Simulation summary

1. Al2YScO6 (space group I-42m, tetragonal): GW (G0W0 from PBE) calculated minimum direct band gap 5.099 eV
2. ZnLaSbS (space group P4/nmm, tetragonal): DFT-r2SCAN DOS near EF (about ±0.2 eV) 0.103 states/eV per atom
3. MoTiS5 (space group Pmn21, orthorhombic): PET-MAD-S 1.6 (machine-learned potential) (remark: doubtful: it relaxed to a cell whose proportions differ from the given one's by over 8%) formation energy per atom -0.68 eV per atom
4. MnSe (space group I-4m2), -3.6% biaxial strain in the (110) plane, other dimensions held: WC largest local magnetic moment (spin contribution) 3.764 Bohr magnetons, total energy per atom referenced to zero strain 23.19 meV atom⁻¹, ⟨σ∥⟩ (tension positive) -4.377 GPa
5. Ti2TaNbO8 (space group Pnc2): MACE-MPA-0 (machine-learned potential) bulk modulus B 207 GPa
6. Ru9NbTaTi (space group P4mm, tetragonal): MACE-MPA-0 (machine-learned potential) formation energy per atom -0.16 eV per atom
7. ordered CsAl0.5Ga0.5S2 (space group C2, monoclinic), ε_biax = +2.4% in the (001) plane: DFT-r2SCAN CBM effective mass 0.39 m₀
8. PtSnSe4 (space group P-3m1, trigonal), under biaxial strain of +1.5% in the (0001) plane, other dimensions fixed: vdW-DF-cx DOS near EF (about ±0.2 eV) 0.155 states/eV per atom, total energy per atom referenced to zero strain 5.523 meV atom⁻¹, ⟨σ∥⟩ (tension positive) 2.391 GPa
9. CuLi3O3 (space group P42/mnm, tetragonal), under biaxial strain of +3% in the (001) plane, other dimensions fixed: DFT (LDA) calculated band gap 0.90 eV; vs experimental value: CuLi3O3 (phase not stated): band gap 0.88 eV (298 K, n-type)
10. ordered Sn0.5Si0.5O2 (space group Cc, monoclinic), [010] axis strained by +2.4%, remaining dimensions unchanged: LAK CBM effective mass 0.50 m₀
11. SrHgPBr (space group Pmm2): DFT-PBE volume 31.9 Å^3/atom
12. CuGaRbN2 (space group P-4m2, tetragonal), [001] axis strained by +3%, remaining dimensions unchanged: DFT-PBE DOS near EF (about ±0.2 eV) 0.783 states/eV per atom, total energy per atom referenced to zero strain 3.846 meV atom⁻¹, uniaxial stress (+ tensile, − compressive) 2.152 GPa
13. Zn4Mn (space group Im-3m, cubic), [001] axis strained by +2%, remaining dimensions unchanged: PET-OMat-S (machine-learned potential) (remark: not the ground state) total energy per atom referenced to zero strain 1.509 meV atom⁻¹, uniaxial stress (+ tensile, − compressive) 1.240 GPa
14. VTe2, two-dimensional (2D) nanosheet: DFT-PBE average nearest-neighbour interatomic distance 2.717 Å, distance between the outermost atomic planes 3.505 Å, a 3.597 Å, mean distance d_avg of the 6 nearest atoms from the V site 2.717 Å
15. MgGeTi2O6 (space group R3, rhombohedral), ε_biax = +3% in the (11-20) plane: DFT-PBEsol length of lattice vector c 14.65 Å, density 4.263 g/cm³, average nearest-neighbour interatomic distance 1.916 Å, shortest center-to-vertex distance in the O coordination polyhedron 1.847 Å, maximum first-shell O–neighbour separation r_max 2.556 Å, strain perpendicular to the (11-20) plane -2.499 %
16. AlNbTi2C2 (space group P3m1, trigonal), under an applied pressure of 9 GPa: DFT-PBE volume 12.4 Å^3/atom
17. Mg4GeSiO8 (space group P3m1): DFT-PBEsol bulk modulus B 118 GPa
18. PbLi3 (space group Fm-3m, cubic): PET-MAD-S 1.6 (machine-learned potential) volume 18.4 Å^3/atom; vs experimental value: volume 18.69 Å³/atom (diffraction)
19. ordered Mg0.5Zn0.5Se (space group R3m, rhombohedral): PBEsol+D3(BJ) CBM effective mass 0.12 m₀
20. HfCl4 (space group P2/c, monoclinic): DFT-r2SCAN calculated band gap 4.36 eV
21. Ni4GeSi (space group P-6m2): DFT-r2SCAN volume 11.1 Å^3/atom
22. SnCuO2, sheet: DFT-PBEsol (remark: without LO-TO splitting) highest Γ-point phonon frequency 573 cm⁻¹
23. stishovite (SiO2) (space group P42/mnm), -2.4% uniaxial strain along [110]: DFT-PBEsol (remark: without LO-TO splitting) highest Γ-point phonon frequency 959 cm⁻¹; vs experimental value: unstrained SiO2 (rutile (stishovite), P42/mnm): highest zone-centre phonon 967 cm⁻¹ (Raman scattering)
24. NiPtFeMo (space group P4mm, tetragonal): PET-OMat-S (machine-learned potential) formation energy per atom -0.11 eV per atom
25. WTa4C5 (space group R-3m, rhombohedral): DFT-PBEsol volume 10.8 Å^3/atom
26. CuHFCl (space group R3m), -1% biaxial strain in the (0001) plane: r²SCAN+D4 volume 16.6 Å^3/atom
27. NbTa2C3 (space group P-6m2, hexagonal), [0001] axis strained by -3%, remaining dimensions unchanged: DFT-r2SCAN (remark: doubtful: the k-mesh, or the interpolation on it, may be too coarse) total energy per atom referenced to zero strain 25.54 meV atom⁻¹, uniaxial stress (+ tensile, − compressive) -22.82 GPa
28. ordered MnGa0.5Al0.5Ge (space group P4mm, tetragonal): DFT (LDA) calculated band gap 0.00 eV
29. B1 LaS: SCAN formation energy per atom -2.46 eV per atom; vs experimental value: formation enthalpy -472.4 kJ/mol (cubic, 298 K)
30. ReMo3S4Se4 (space group P-6m2, hexagonal), ε_biax = +2% in the (0001) plane: PBE+D3(BJ) (remark: doubtful) largest local magnetic moment (spin contribution) 0.165 Bohr magnetons
31. wurtzite CdTe (space group P63mc), -3% biaxial strain in the (0001) plane: DFT-PBE (remark: doubtful) average ε∞ 9.039, long-wavelength index of refraction (isotropic average) 3.006; vs experimental value: unstrained CdTe (F-43m): electronic permittivity 7.13, refractive index 2.7 (at 3000 nm)
32. Al2NP (space group R3m, rhombohedral), ε_biax = +1.5% in the (0001) plane: optB86b-vdW calculated band gap 0.00 eV